Computed values

- B2 NiAl (Pm3̄m), +3.6% uniaxial strain parallel to [001]: GGA-PBEsol volume 12 Å³/atom [measured: unstrained NiAl (Pm-3m): volume 11.96 Å³/atom (diffraction)]
- tetragonal LiOH (P4/nmm), -1.6% uniaxial strain parallel to [110]: PBE+D3(BJ) volume 8 Å³/atom [measured: unstrained LiOH (P4/nmm): volume 9.08 Å³/atom (diffraction)]
- Mn2Fe2PdNi3 (P4mm), -1.5% uniaxial strain along [001]: GGA-PBEsol volume 12 Å³/atom
- monoclinic ordered Si₀.₅Ge₀.₅ (Cm), at a pressure of 1 GPa: PET-MAD-S 1.6 (machine-learned potential) volume 22 Å³/atom
- Co3Ir2Si10 (C2/m): r²SCAN volume 14 Å³/atom
- TiSSe (P-3m1): PBE+D3(BJ) volume 19 Å³/atom
- monoclinic In₂O₃ (C2/m): MACE-MPA-0 (machine-learned potential) volume 14 Å³/atom [measured: In2O3 (R-3c): volume 12.61 Å³/atom (diffraction)]
- rhombohedral Hf₂NO (R3̄m): GGA-PBEsol volume 11 Å³/atom